At the PBEsol level, tetragonal CaMg2NSb (P4/mmm, tetragonal) shows an average volume per atom of 18.3 Å³/atom.
According to GFN1-xTB (tight binding), WC-type zirconium monosulfide has an average volume per atom of 19.9 Å³/atom. Experiment gives ZrS (P4/nmm) a volume of 19.88 Å³/atom (diffraction).
At the r2SCAN level, tetragonal TaTi2Ru (P4/mmm, tetragonal) shows an average volume per atom of 15.9 Å³/atom.
At the N12 level, rhombohedral RbAu3Si (R3m, rhombohedral) shows an average volume per atom of 23.0 Å³/atom.
At the PBEsol level, monoclinic In2GaAlAs3P (Cm, monoclinic) (+2% (001) biaxial strain) shows an average volume per atom of 25.2 Å³/atom.
At the r2SCAN level, monoclinic K2S2O5 (P21/m, monoclinic) (-0.75% (001) biaxial strain) shows an average volume per atom of 17.4 Å³/atom. Measurements on unstrained K2S2O5 (P21/m) find a volume of 17.50 Å³/atom (diffraction).
According to r2SCAN, LiAlS2 (P-3m1) has an average volume per atom of 15.8 Å³/atom.
According to M06-SX, rhombohedral Sr2AuAs (R-3m, rhombohedral) has an average volume per atom of 33.2 Å³/atom.